We ran r2SCAN meta-GGA on monoclinic NiIrIn [C2/m] and found that its cell volume per atom is 14.9 Å^3/atom.
When orthorhombic Li2SiS3 [Cmc2_1] is calculated with HSE06 hybrid DFT, the cell volume per atom is 19.5 Å^3/atom.
When rhombohedral LaYO2 [R-3m] is calculated with r2SCAN meta-GGA, the cell volume per atom is 21.0 Å^3/atom.
We ran r2SCAN+rVV10 on cubic Cs2KSbBr6 [Fm-3m] and found that its cell volume per atom is 39.6 Å^3/atom.
We ran r2SCAN meta-GGA on orthorhombic GdGa [Cmcm] and found that its cell volume per atom is 24.4 Å^3/atom.
We ran r2SCAN meta-GGA on orthorhombic cadmium chromate (CdCrO4) [Cmcm] and found that its cell volume per atom is 14.3 Å^3/atom. When it is measured, the volume is 14.29 Å³/atom (diffraction).
When RbIr2Sb2 [I4/mmm] is calculated with r2SCAN meta-GGA, the cell volume per atom is 26.6 Å^3/atom.
When RbC4O4N3H2 [P21/c] is calculated with r2SCAN meta-GGA, the cell volume per atom is 11.9 Å^3/atom. In experiments on it, the volume is 11.94 Å³/atom (298 K, diffraction).
We ran r2SCAN+rVV10 on orthorhombic Sr2MoO5 [Pnma] and found that its cell volume per atom is 13.4 Å^3/atom.
When hexagonal Sc4SiN3 [P6_3/mmc] is calculated with r2SCAN meta-GGA, the cell volume per atom is 13.2 Å^3/atom.
When Y2NpRu3 [P63/mmc] is calculated with r2SCAN meta-GGA, the cell volume per atom is 19.3 Å^3/atom.
When tetragonal BaAuAl2Ge [I4mm] is calculated with r2SCAN meta-GGA, the cell volume per atom is 22.5 Å^3/atom.
When orthorhombic Cs2Ag2ZrTe4 [C222] is calculated with r2SCAN+rVV10, the cell volume per atom is 36.2 Å^3/atom. In the lab, it shows a volume of 35.74 Å³/atom (diffraction).
When orthorhombic ordered Ta0.4Nb0.6 [Fmmm] is calculated with MS2, the cell volume per atom is 17.7 Å^3/atom.
We ran r2SCAN meta-GGA on tetragonal Mg36FeIr17 [P4/mmm] (non-spin-polarized) and found that its cell volume per atom is 16.5 Å^3/atom.
We ran r2SCAN+rVV10 on monoclinic TlNbOI4 [C2] and found that its cell volume per atom is 32.3 Å^3/atom.
When orthorhombic Y5Tl2Bi2 [Cmce] is calculated with r2SCAN+rVV10, the cell volume per atom is 29.2 Å^3/atom.
We ran r2SCAN meta-GGA on Dy2Ta3Ge4 [Pnma] and found that its cell volume per atom is 18.6 Å^3/atom.
We ran r2SCAN+rVV10 on monoclinic Ba2In2Bi3 [C2/m] and found that its cell volume per atom is 37.4 Å^3/atom.
We ran r2SCAN meta-GGA on orthorhombic LiNi2F5 [Cmcm] and found that its cell volume per atom is 11.7 Å^3/atom.
We ran r2SCAN+U on DyFeO3 [Pnma] and found that its cell volume per atom is 11.2 Å^3/atom. In the lab, DyFeO3 (Pnma) shows a volume of 11.31 Å³/atom (293 K, diffraction).
When monoclinic Cu2BeSnTe4 [Pc] is calculated with r2SCAN+rVV10, the cell volume per atom is 26.6 Å^3/atom.
When Zr2V3Si4 [Pnma] is calculated with r2SCAN meta-GGA, the cell volume per atom is 14.9 Å^3/atom.
When tetragonal RbClF [P4/mmm] is calculated with r2SCAN+rVV10, the cell volume per atom is 24.0 Å^3/atom.